Computed values

With PBE, we obtain for Co3NiTe4 in P2/m, monoclinic an enthalpy of formation of -0.1 eV atom⁻¹. Calculations on rock salt hafnium(III) nitride with r²SCAN yield a mean atomic volume of 12 Å3/atom. When it is measured, the volume is 11.53 Å³/atom (diffraction). With PET-OMAD-S (machine-learned potential), we obtain for In2B3As5 in Imm2 a mean atomic volume of 18 Å3/atom. With PBEsol, we obtain for ordered Ga0.5Sc0.5N in P-4m2, tetragonal a ΔE relative to P-6m2 of -4.08 meV atom⁻¹. Calculations on GeO6Si2 in C222, orthorhombic with PET-OMAD-S (machine-learned potential) yield a mean atomic volume of 15 Å3/atom. With PET-MAD-S 1.6+D3(BJ) (machine-learned potential), we obtain for copper aluminium ditelluride (CuAlTe2) in P3m1, trigonal (ε_biax = +1% in the (0001) plane, all other strains zero) a minimum optical phonon frequency ω_min at the Γ point (imaginary modes negative) of 43.51 cm⁻¹. Calculations on Sr2TiRuO6 in I4/m with WC yield a mean density of states in a window of roughly ±0.4 eV centred on EF of 0.500 states/eV per atom and a maximum atom-resolved spin moment of 0.005 μB. With PBE+D3(BJ), we obtain for copper (Cu) in Fm-3m, cubic (7.5 GPa) a mean density of states in a window of roughly ±0.2 eV centred on EF of 0.287 states/eV per atom and an average vF of 11.16 10⁵ m/s.